First-principles data

crystal; symmetry; experiment; functional; result
Ba6Au3O; Cmc2_1; -; r2SCAN; "elastic tensor component C11 36.7 GPa; elastic tensor component C12 14.0 GPa; elastic tensor component C13 15.9 GPa; elastic tensor component C22 39.0 GPa; elastic tensor component C23 13.4 GPa; elastic tensor component C33 42.1 GPa"
Na5SnP3; P2_1/c; volume 23.00 Å³/atom (diffraction); r2SCAN; cell volume per atom 22.7 A^3/atom